[r2SCAN] HgGaAlS4 (I-4): atomic volume = 22.9 Å³/atom
[r2SCAN] Mg₂Ag₃Ge (No. 194): atomic volume = 18.5 Å³/atom
[r2SCAN] Co₂IrGa (No. 216): atomic volume = 12.6 Å³/atom
[r2SCAN] Ni₂Pd₈Ag (No. 12): atomic volume = 14.5 Å³/atom
[r2SCAN] Zr₂Nb₂Au (No. 139): atomic volume = 19.6 Å³/atom
[r2SCAN] LaAg₆Sn₆ (No. 71): atomic volume = 22.4 Å³/atom
[r2SCAN+rVV10] CaInSe₂ (No. 123): atomic volume = 25.4 Å³/atom
[r2SCAN] BaSr₂Zn₃ (No. 123): atomic volume = 30.8 Å³/atom
[r2SCAN] La6Y5Sc (Immm): atomic volume = 34.5 Å³/atom
[r2SCAN] Cu₂SeF (No. 12): atomic volume = 14.9 Å³/atom
[r2SCAN] Au₈Ga (No. 71): atomic volume = 17.4 Å³/atom
[r2SCAN] potassium lutetium double phosphate (No. 11): atomic volume = 13.6 Å³/atom [experiment: K3Lu(PO4)2 (P-3): volume = 14.68 Å³/atom (diffraction)]
[r2SCAN] BiIn₂IrO₈ (No. 65): atomic volume = 12.7 Å³/atom
[r2SCAN] TiZn₃ (No. 194): atomic volume = 14.4 Å³/atom [experiment: TiZn3 (Pm-3m): volume = 15.20 Å³/atom (diffraction)]
[r2SCAN] Zr7Bi (Fm-3m): atomic volume = 23.1 Å³/atom
[r2SCAN] Li4Ga3Si3O12Cl (P-43n): atomic volume = 13.3 Å³/atom